First-principles data

r²SCAN predicts that ordered Ge0.125Si0.875 in Pm (uniaxially strained by +2.4% along [001]) has a calculated minimum direct band gap of 0.686 eV.
PBEsol gives wurtzite HgTe (with the lattice vectors of CdTe) a ⟨dNN⟩ of 2.810 Å and an average of the 4 shortest interatomic distances from the Hg site of 2.812 Å.
r²SCAN+rVV10 predicts that KAlSTe in Pmm2 (P = 3 GPa) has a calculated minimum direct band gap of 0.779 eV.
MACE-MPA-0+D3(BJ) (machine-learned potential) gives ScAlO3 in R32 ((11-20) biaxial strain, ε = +0.75%) a strain energy per atom of 1.223 meV per atom and an average in-plane stress (tensile positive) of 2.556 GPa.
MACE-MPA-0 (machine-learned potential) predicts that YbH2 in Pnma has a cell volume per atom of 11.3 A^3/atom. When it is measured, the volume is 11.78 Å³/atom (diffraction).
PBE predicts that CdNiCl4 in I-4 (with the lattice vectors of CdZnCl4) has a magnetic moment of 0.33 μ_B/atom.
LDA predicts that Pb3ZrTi2O9 in Pmm2 ((100) biaxial strain, ε = +1.5%) (remark: doubtful) has an orientationally averaged effective hole mass (harmonic average) of 0.487 m_0.
PBEsol gives La2GaAl2As in Imm2 ((001) biaxial strain, ε = +2.4%) an a-axis length of 4.432 Å, a unit-cell parameter b of 4.446 Å, a c-axis length of 14.49 Å, a mass density of 5.543 g/cm3, a ⟨dNN⟩ of 2.717 Å and a shortest As–neighbor distance in the first coordination shell of 2.469 Å.
PBEsol predicts that SrIn2P2 in P63/mmc ([0001] axis strained by +3%, remaining dimensions unchanged) has an electron effective mass m* of 0.06 m_0.
PBEsol gives ordered W1.5Mo0.5Ru in Amm2 (P = 4 GPa) a density of states N(E) averaged over approximately EF ± 0.2 eV of 0.810 states/eV per atom.
HSE06 predicts that VSnS4 in P3m1 ((0001) biaxial strain, ε = -0.75%) has a largest single-site spin moment (m_max) of 1.289 Bohr magnetons.
r²SCAN gives TaVP2 in C2 a cell volume per atom of 14.6 A^3/atom.